crystal & symmetry & system & theory & remark & bulk modulus B [GPa] & observed \\
\hline
LiRuIn$_2$ & Fm-3m & - & PET-OMat-S (machine-learned potential) & - & 90 & - \\
TiTaMo$_2$ & Pmmm & - & EAM (force field) & - & 202 & - \\
SnSi4C5 & I-4 & - & PBEsol & - & 202 & - \\
O3-KCrS$_2$ & - & - & MACE-MPA-0 (machine-learned potential) & - & 64 & - \\
SrIn$_2$SbP & P6$_3$mc & - & MACE-MPA-0 (machine-learned potential) & - & 39 & - \\
In$_2$GaAlO$_6$ & P-6m2 & - & LDA & - & 207 & - \\
CaCdPF & P4/nmm & - & r2SCAN+rVV10+SOC & - & 66 & - \\
Se & P3$_1$21 & - & LDA & - & 39 & bulk modulus = 9.1 GPa (hexagonal, 298 K) \\
rock-salt HfN & Fm-3m & - & rev-vdW-DF2 & - & 278 & bulk modulus = 260 GPa \\
Co2PdNi2 & R-3m & - & SevenNet-l3i5 (machine-learned potential) & - & 191 & - \\
Mg$_2$TaSb$_3$O$_{12}$ & Cmm2 & - & MACE-MPA-0 (machine-learned potential) & - & 162 & - \\
Pb2SnSe3 & P-3m1 & - & SevenNet-0 (machine-learned potential) & - & 42 & - \\
Fe & Fm-3m & - & PBEsol & doubtful & 317 & Fe (Im-3m): bulk modulus = 168 GPa \\
BaCaTi$_2$O$_6$ & Fm-3m & - & PBEsol & - & 184 & - \\
bcc Ta & - & - & PBEsol & - & 207 & bulk modulus = 196.3 GPa \\
Fe$_2$Co$_3$Cu$_3$ & P4mm & - & SevenNet-0 (machine-learned potential) & - & 162 & - \\
VMoGeSi$_3$ & Amm2 & - & PET-OMat-S (machine-learned potential) & - & 172 & - \\
Sc2GaN3 & I4/mmm & - & PET-OMAD-S (machine-learned potential) & - & 204 & - \\
MnZnOS & P3m1 & - & PBE & - & 84 & - \\
CsLuF$_4$ & R-3m & keeping the RbLuF$_4$ lattice & PET-MAD-S 1.6 (machine-learned potential) & - & 84 & - \\
BaCa$_2$Sb$_2$ & P-3m1 & keeping the BaCa$_2$Bi$_2$ lattice & LDA & - & 29 & - \\
Ta$_2$CrMoP$_4$ & Pm & - & PET-OMat-S (machine-learned potential) & - & 141 & - \\
Sn$_7$Si$_3$ & R3m & - & GFN1-xTB (tight binding) & - & 61 & - \\
CoPd2NiAl4 & I4mm & - & SevenNet-l3i5 (machine-learned potential) & - & 150 & - \\
cubic KCdF3 & Pm-3m & - & SevenNet-0 (machine-learned potential) & - & 53 & - \\
MgSiCSe & R3m & - & MACE-MPA-0 (machine-learned potential) & - & 48 & - \\
In$_6$P$_5$As & P-4m2 & - & SevenNet-0 (machine-learned potential) & - & 56 & - \\
Ge$_3$S$_2$Se & P-3m1 & - & PBE & - & 59 & - \\
AuPt & P4/mmm & - & PBEsol & - & 227 & - \\
Si$_3$C$_2$Ge & P3m1 & - & MACE-MPA-0 (machine-learned potential) & - & 114 & - \\
rock-salt InN & - & at 3 GPa & PBE & - & 173 & InN (Fm-3m) at ambient pressure: bulk modulus = 170 GPa \\
Tl$_2$Ga$_2$SeTe$_3$ & Cmcm & - & PET-OMAD-S (machine-learned potential) & - & 27 & - \\